DFT results

GGA-PBE gives Ag4VO4 (space group #82) ((100)-plane biaxial strain: +0.5%) a cell volume per atom of 15.6 Å³/atom.
r2SCAN meta-GGA predicts that Hf3Ti3C4 (space group P3m1) (at 8 GPa) has a cell volume per atom of 13.2 Å³/atom.
DFT-LDA predicts that Al3PSb2 (space group Imm2) has a cell volume per atom of 25.3 Å³/atom.
GGA-PBE gives SnRuSe4 (space group #65) a cell volume per atom of 24.7 Å³/atom.
GGA-PBEsol gives BNbC2 (space group #156) a cell volume per atom of 10.0 Å³/atom.
GGA-PBE predicts that KVO2S (space group #99) has a cell volume per atom of 17.2 Å³/atom.
GGA-PBE predicts that ZnV2O4 (space group I41/amd) has a cell volume per atom of 10.7 Å³/atom. As measured, ZnV2O4 (Fd-3m) has a volume of 10.62 Å³/atom (diffraction).
GGA-PBEsol predicts that TiTaCo6 (space group #123) (-3% [100] uniaxial strain) has a cell volume per atom of 11.2 Å³/atom.
PBE+D3(BJ) predicts that NaLiB2O4 (space group #82) (-1.2% [110] uniaxial strain) (remark: doubtful: the cell isn't fully relaxed) has a cell volume per atom of 7.9 Å³/atom.
MACE-MPA-0 (machine-learned potential) gives LaNdO3 (space group P3m1) a cell volume per atom of 16.1 Å³/atom.
PET-OMat-S (machine-learned potential) predicts that Al4AsPSb2 (space group #6) (ordered Pm structure with 46% unlike-atom pairs) has a cell volume per atom of 25.9 Å³/atom.
DFT-LDA gives Ce3Al (space group #221) a cell volume per atom of 23.0 Å³/atom. In the lab, Ce3Al (P63/mmc) shows a volume of 29.27 Å³/atom (diffraction).
DFT-LDA gives tetragonal MoSi2 (pressurized to 12 GPa) a cell volume per atom of 12.5 Å³/atom. In the lab, MoSi2 (I4/mmm) at ambient pressure shows a volume of 13.42 Å³/atom (diffraction).
PET-MAD-S 1.6 (machine-learned potential) gives BaSrHf2O6 (space group #123) ((001)-plane biaxial strain: +1.6%) a cell volume per atom of 14.6 Å³/atom.
DFT-LDA predicts that rutile HfO2 has a cell volume per atom of 12.1 Å³/atom. In experiments on HfO2 (P21/c), the volume is 11.53 Å³/atom (diffraction).
GGA-PBE gives ScAlO3 perovskite (space group Pnma) (-2.4% biaxial strain in the (001) plane) a cell volume per atom of 9.3 Å³/atom. In experiments on unstrained ScAlO3 (Pnma), the volume is 9.30 Å³/atom (293 K, diffraction).